Simulation summary

TPSS predicts that Sn2SeTe in R-3m has a volume of 29.8 A^3/atom. PET-OMAD-S (machine-learned potential) gives fluorite-type platinum dialuminide in Fm$\bar{3}$m a lowest q = 0 optical phonon frequency ν$_{opt}$ (minus sign if imaginary) of 239.5 1/cm. As measured, MgO (Fm-3m) has a formation enthalpy of -601 kJ/mol, or -3.11 eV/atom (cubic). r2SCAN+rVV10 gives magnesia in Fm$\bar{3}$m a formation energy from the elements of -3.09 eV/atom. GGA-PBEsol gives Re$_{3}$Co$_{5}$ in Pmm2 (+2.4% biaxial strain in the (010) plane, other dimensions held) an average nearest-neighbor distance ⟨d$_{NN}$⟩ of 2.536 Å, a shortest Re–X distance (X in the first shell) of 2.532 Å and a longest Re–neighbour distance in the first coordination sphere of 2.847 Å. In experiments on unstrained TiO2 (I41/amd), the volume is 11.36 Å³/atom (diffraction). r²SCAN gives anatase titania in I4$_{1}$/amd (-1.5% biaxial strain in the (001) plane) a volume of 11.3 A^3/atom. MACE-MPA-0+D3(BJ) (machine-learned potential) predicts that MgZnSe2 in P63mc has an elastic tensor component C$_{44}$ of 16.37 GPa. GGA-PBE predicts that Mg2Pt3Zn in R-3m has a volume of 16.9 A^3/atom. SevenNet-l3i5 (machine-learned potential) predicts that Fe2AsBr in P-6m2, No. 187 has a volume of 16.6 A^3/atom. GGA-PBE predicts that Ti$_{2}$Si$_{3}$C$_{5}$ in P3m1 (+2.4% uniaxial strain along [1-100], other dimensions held) (remark: doubtful) has a m$_{h}$* (harmonic average over directions) of 0.680 m0. PET-OMat-S (machine-learned potential) gives HfZr$_{2}$O$_{6}$ in C2 (+2.4% uniaxial strain along [100]) a volume of 25.5 A^3/atom. PBE+D3(BJ) predicts that iridium diselenide in P$\bar{3}$m1 (+1.2% biaxial strain in the (0001) plane) (remark: without LO-TO splitting) has a highest phonon wavenumber at q = 0 (without LO–TO splitting) of 216 1/cm. PBE0 predicts that Pb$_{2}$HfTiO$_{6}$ in P4/mmm (at 5 GPa) has a computed lowest direct band-gap energy E$_{dir}$ of 3.526 eV. HSE06@PBE gives In2Ga6Te3Se5 in P3m1 a computed lowest direct band-gap energy E$_{dir}$ of 1.061 eV. GGA-PBE gives TiNb$_{4}$VN$_{6}$ in P3m1 an electronic density of states near the Fermi level (within about 0.4 eV) of 0.539 states/eV per atom. GGA-PBE predicts that Hf$_{3}$Nb$_{3}$CN$_{5}$ in P2/m has a formation energy from the elements of -1.46 eV/atom. As measured, SiC (cubic, F-43m) has a bulk modulus of 225 GPa. GGA-PBEsol gives 2H-silicon carbide in P6$_{3}$mc a B$_{0}$ of 223 GPa. PBE+D3(BJ) predicts that AgHgO in P4/mmm (at 2.5 GPa) has an electronic density of states near the Fermi level (within about 0.2 eV) of 0.397 states/eV per atom and an average v$_{F}$ of 5.601 10⁵ m/s. Experiment gives CuCl (F-43m) a density of 4.14 g/cm³ (nantokite, measured specific gravity) and a = 5.418 Å (nantokite, zincblende). GGA-PBEsol gives nantokite (cuprous chloride) (started as R3m) a crystal density of 4.450 g/cc, an average nearest-neighbor distance ⟨d$_{NN}$⟩ of 2.289 Å, an a of 5.287 Å and a shortest interatomic distance involving Cu of 2.289 Å. GGA-PBEsol predicts that Zn$_{2}$Ga$_{3}$AlO$_{8}$ in R$\bar{3}$m (+1.5% biaxial strain in the (0001) plane) has an a of 5.966 Å, a unit cell dimension c of 14.14 Å, a crystal density of 5.656 g/cc, an average nearest-neighbor distance ⟨d$_{NN}$⟩ of 1.961 Å, a shortest Zn–X distance (X in the first shell) of 1.964 Å and a longest Zn–neighbour distance in the first coordination sphere of 1.995 Å. GGA-PBEsol gives PbSi$_{5}$C$_{6}$ in P3m1 (+1.6% biaxial strain in the (10-10) plane, other dimensions held) a strain energy of 8.410 meV/atom and an avg. in-plane stress (+ = tension) of 7.422 GPa. GGA-PBEsol gives Li$_{2}$CoGeO$_{4}$ in P2/m an average nearest-neighbor distance at the 6-coordinate Ge site of 1.932 Å. GGA-PBE predicts that IrPtSi$_{2}$ in P2$_{1}$/m (-0.75% biaxial strain in the (001) plane) has a volume of 14.8 A^3/atom. Experiment gives GaN (P63mc) a band gap of 3.4 eV (bulk). rVV10 predicts that gallium(III) nitride in P6$_{3}$/mmc has a computed lowest direct band-gap energy E$_{dir}$ of 1.401 eV. PET-MAD-S 1.6 (machine-learned potential) gives Y$_{3}$GaP$_{4}$ in Pm$\bar{3}$m (on the lattice of Y3InP4) a longitudinal sound speed in the polycrystalline material of 5.631 km/s, a transverse sound velocity v$_{t}$ of the polycrystalline aggregate of 3.224 km/s and a θ$_{D}$ from the mean sound velocity of 376.4 K.